Calculated properties

HSE06 run on Na2AlNbO5 (space group Ima2) finished: computed direct band gap = 4.06 eV
HSE06 run on Ga4GeSiAs4 (space group Imm2) finished: computed direct band gap = 1.58 eV
HSE06 run on La3AgIn2Se8 (space group I-42d) finished: computed direct band gap = 2.76 eV
HSE06 run on NaCaSnBrCl4 (space group P21/c) finished: computed direct band gap = 4.24 eV, computed electronic band gap Eg with SOC included = 4.08 eV
HSE06+D3 run on Cs2S (space group P-3m1) finished: computed direct band gap = 3.27 eV, ρ = 3.89 g cm⁻³, energy relative to the most stable decomposition products = 130 meV atom⁻¹ [measured: Cs2S (Pnma): density 4.19 g/cm³ (direct density measurement)]
HSE06 run on MoBO3 (space group P63/mmc) finished: computed direct band gap = 3.02 eV, computed electronic band gap Eg with SOC included = 2.80 eV, ρ = 4.11 g cm⁻³
HSE06 run on NaSi2P3 (space group Cmc21) finished: computed direct band gap = 2.17 eV, ρ = 2.29 g cm⁻³, energy relative to the most stable decomposition products = 90 meV atom⁻¹
HSE06 run on ZnAlAsS (space group R3m) finished: computed direct band gap = 2.27 eV
HSE06 run on Ba3Ti3O6(BO3)2 (space group P-62m) finished: computed direct band gap = 4.18 eV, ρ = 5.03 g cm⁻³, energy relative to the most stable decomposition products = 21 meV atom⁻¹
HSE06+D3 run on MoSe2 (space group P63/mmc) finished: computed direct band gap = 2.01 eV, ρ = 7.46 g cm⁻³, energy relative to the most stable decomposition products = -240 meV atom⁻¹ [measured: smallest direct gap 1.6 eV (2H), density 6.9 g/cm³ (2H)]
HSE06 run on SiN2S2O8F6 (space group C2/m) finished: computed direct band gap = 3.55 eV
r2SCANh run on CuBeO2 (space group P42/mmc) finished: computed direct band gap = 2.62 eV, ρ = 5.03 g cm⁻³, energy relative to the most stable decomposition products = 29 meV atom⁻¹
r2SCAN+U run on WMo2O6 (space group P321) finished: computed direct band gap = 1.61 eV, computed electronic band gap Eg with SOC included = 1.42 eV
HSE06 run on RhIrS3 (space group R-3) finished: computed direct band gap = 1.77 eV
PBE0 run on Er2W3O12 (space group Ia-3d) (remark: 4f levels left out) finished: computed direct band gap = 7.04 eV
r2SCAN run on cubic HfMo2O8 (space group P213) finished: computed direct band gap = 4.06 eV
r2SCANh run on SrBi2O4 (space group C2/m) finished: computed direct band gap = 4.02 eV, ρ = 7.12 g cm⁻³, energy relative to the most stable decomposition products = -30 meV atom⁻¹ [measured: density 7.392 g/cm³ (from XRD lattice parameters)]
HSE06 run on NaMo3Tc3Te3Se5 (space group P1) finished: computed direct band gap = 1.41 eV
HSE06 run on WFeSi (space group F-43m) finished: computed direct band gap = 1.43 eV, computed electronic band gap Eg with SOC included = 0.58 eV
HSE06 run on DyTiNbO6 (space group P21/c) (remark: 4f levels left out) finished: computed direct band gap = 4.97 eV
HSE06 run on Cs6Ti2O7 (space group P21/c) finished: computed direct band gap = 4.85 eV, computed electronic band gap Eg with SOC included = 4.85 eV
HSE06 run on Sn2GeSi (space group I-42d) finished: computed direct band gap = 0.59 eV
HSE06 run on NaCl-type LuN finished: computed direct band gap = 1.58 eV [measured: smallest direct gap 1.55 eV (optical absorption edge)]
HSEsol run on zinc-blende MnS finished: computed direct band gap = 3.30 eV, ρ = 3.38 g cm⁻³, energy relative to the most stable decomposition products = -111 meV atom⁻¹ [measured: density 3.3 g/cm³ (β, cubic, 298 K)]
HSE06+D3 run on Ag2ZnGeTe4 (space group Pc) finished: computed direct band gap = 1.18 eV, ρ = 6.17 g cm⁻³, energy relative to the most stable decomposition products = 24 meV atom⁻¹
HSE06 run on Cu2ZnBSe3Cl (space group Pmn21) finished: computed direct band gap = 1.98 eV, ρ = 4.85 g cm⁻³, energy relative to the most stable decomposition products = 63 meV atom⁻¹
r2SCANh run on TiW2O8 (space group C2/c) finished: computed direct band gap = 3.95 eV, computed electronic band gap Eg with SOC included = 3.90 eV, ρ = 6.73 g cm⁻³, energy relative to the most stable decomposition products = 40 meV atom⁻¹
HSE06 run on NaVO3 (space group R3c) finished: computed direct band gap = 3.63 eV [measured: NaVO3 (C2/c): band gap 3.1 eV (powder, 295 K, diffuse reflectance)]
HSE06 run on Pb2BiAsF4 (space group P3m1) finished: computed direct band gap = 1.37 eV
HSE06 run on Sc4O4Se3 (space group Amm2) finished: computed direct band gap = 1.37 eV
HSE06 run on Si2OS3 (space group R-3) finished: computed direct band gap = 5.18 eV
HSE06 run on BaZn2P2 (space group P-3m1) finished: computed direct band gap = 1.61 eV